PET-OMat-S (machine-learned potential) gives cobalt hafnium zirconium silicide (Co₄HfZrSi₄) (space group Cmmm, orthorhombic) a volume of 13.5 Å³ per atom. CHGNet 0.3.0 (machine-learned potential) gives tantalum molybdenum carbide (Ta₄MoC₅) (space group R-3m, rhombohedral) ((10-10) biaxial strain, ε = -0.75%) a volume of 11.1 Å³ per atom. PET-MAD-S 1.6 (machine-learned potential) gives ordered AlP₀.₅As₀.₅ (space group Ima2, orthorhombic) a volume of 21.7 Å³ per atom. PBEsol gives CSi₂N₄ (space group P2₁/m, monoclinic) a volume of 9.0 Å³ per atom. r2SCAN gives the Sc-Au compound ScAu₂ (space group I4/mmm, tetragonal) a volume of 18.4 Å³ per atom. PBE predicts that half-Heusler MnNiSb (space group F-43m) has a volume of 17.2 Å³ per atom. Measurements on it find a volume of 17.23 Å³/atom (diffraction). MACE-MPA-0 (machine-learned potential) predicts that ordered Ta₀.₃₇₅Nb₀.₆₂₅N (space group P3m1, trigonal) ((0001) biaxial strain, ε = -1.6%) has a volume of 10.7 Å³ per atom. CHGNet 0.3.0 (machine-learned potential) gives hexagonal ZnTe (space group P6₃mc, hexagonal) a volume of 29.6 Å³ per atom. In experiments on ZnTe (P63mc), the volume is 27.59 Å³/atom (diffraction). PET-MAD-S 1.6 (machine-learned potential) gives platinum germanide (PtGe) (space group P-3m1, trigonal) a volume of 20.2 Å³ per atom. Experiment gives PtGe (Pnma) a volume of 16.14 Å³/atom (diffraction). PBEsol gives mercury chromium sulfide (HgCr₂S₄) (space group Fd-3m, cubic) (uniaxially strained by -3% along [110]) a volume of 18.6 Å³ per atom. SevenNet-0+D3(BJ) (machine-learned potential) predicts that ZnGa₂S₂Se₂ (space group Cmm2, orthorhombic) has a volume of 22.1 Å³ per atom. PBEsol predicts that ordered KCl₀.₈I₀.₂ (space group R-3m, rhombohedral) (under 2 GPa) has a volume of 29.8 Å³ per atom.